Calculated properties

| Crystal | Space group | System | Theory | Remark | Result | measured |
|---|---|---|---|---|---|---|
| lutetium copper oxide Lu2CuO4 | I4/mmm | - | r2SCAN+U | - | stabilisation energy of the lowest-energy order found (collinear or non-collinear) with respect to the candidate's own magnetic order 0.0 meV per magnetic atom; noncollinear stabilization energy with the crystal structure held fixed 0.0 meV per magnetic atom; energy lowering from the most stable collinear to a non-collinear spin structure 0.0 meV per magnetic atom; energy gain of noncoplanar order over the lowest coplanar or collinear state 0.0 meV per magnetic atom; stabilization energy of the lowest collinear or noncollinear state relative to the ferromagnet 176 meV per magnetic atom; μ₀M (noncollinearity allowed) 0.00 T | - |
| NaCl-type lanthanum phosphide | - | - | the RPA on the bulk modulus (on r2SCAN's orbitals) | - | random phase approximation (RPA) bulk modulus B 81 GPa | bulk modulus 67 GPa |
| HgCd2 | I4/mmm | (111) surface | DFT-r2SCAN | - | WF 3.99 eV | - |
| Re2FeB | P63/mmc | (0001) surface | DFT-r2SCAN | - | γ_surf 2.49 J/m2 | - |
| YMo5 | P21/c | - | DFT-r2SCAN | - | cell volume per atom 18.1 A^3/atom | - |
| willemite-II silicon nitride | - | - | DFT-r2SCAN | - | incompressibility 274 GPa | Si3N4 (β, P63/m): bulk modulus 220 GPa (ceramic, isotropic polycrystal) |
| copper chromium vanadium sulfide CuCr4VS8 | P3m1 | - | DFT-r2SCAN | - | incompressibility 81 GPa | - |
| RbKBa5MgFe4W2O19 | P63mc | - | DFT-r2SCAN | - | calculated density 5.95 g/cc; E_coh per atom 5.59 eV/atom | - |
| FeCoAl3 | P2/m | - | DFT-r2SCAN | the magnetic order is undecided | net spin moment 0.43 Bohr magnetons per atom | - |
| manganese scandium nitride MnScN2 | I41/amd | - | DFT-HSE06 | - | net spin moment 0.00 Bohr magnetons per atom | - |
| CdZn2TeSe2 | Cc | - | DFT-HSE06 | - | calculated VBM–CBM gap 1.89 eV | - |
| LaRhAuZn | Pmma | - | r2SCAN+rVV10 | - | shear modulus G 26 GPa; elastic modulus 71 GPa | - |
| GeRuO4 | I41md | - | DFT-r2SCAN | - | largest atom-resolved magnetic moment 0.98 μB; volume magnetization μ0M 0.00 T; energy of the lowest non-ferromagnetic order relative to the ferromagnetic state -183 meV per magnetic atom | - |
| intermetallic VCrRu2 | Fm-3m | - | DFT-r2SCAN | - | incompressibility 240 GPa | - |
| Pd7In5 | P2/m | - | the RPA on formation and cohesion (on r2SCAN's orbitals) | from fcc In | ACFDT-RPA formation energy -0.60 eV/atom | - |
| magnesium aluminum selenide MgAl2Se4 | P-3m1 | - | DFT-HSE06 | - | calculated minimum direct energy gap 2.09 eV; calculated band gap with SOC 1.95 eV | - |
| strontium yttrium iron nitride Sr3YFeN4 | P-1 | - | DFT-r2SCAN | - | calculated density 5.00 g/cc; decomposition energy (negative if stable) 98 meV per atom; E_coh per atom 4.67 eV/atom; DOS(EF) 0.09 per eV per atom | - |
| lutetium nickel oxide LuNiO2 | C2/m | - | r2SCAN+U | - | net spin moment 0.00 Bohr magnetons per atom | - |
| Nb3In6Si | P-6m2 | - | DFT-r2SCAN | - | net spin moment 0.00 Bohr magnetons per atom | - |
| magnesium scandium sulfide | C2/m | - | DFT-HSE06 | - | calculated minimum direct energy gap 2.22 eV | MgSc2S4 (Fd-3m): band gap 3.0 eV (powder, 300 K, optical) |
| Cu3Pd(P2O7)2 | P-1 | - | r2SCAN+rVV10 | the magnetic order is undecided | net spin moment 0.05 Bohr magnetons per atom | - |
| MgAlNbWN4 | Pbcm | - | DFT-r2SCAN | - | cell volume per atom 9.5 A^3/atom | - |
| ordered GaSb0.5As0.5 | Pna21 | (010) face | r2SCAN+rVV10 | - | γ_surf 0.67 J/m2 | - |
| SbBrCl3 | P1 | - | G0W0@r2SCAN (with r2SCAN's spin-orbit coupling added) | - | calculated G0W0+SOC direct band gap 2.98 eV; calculated direct QP gap minus fundamental QP gap (G_0W_0, SOC included) 0.08 eV | - |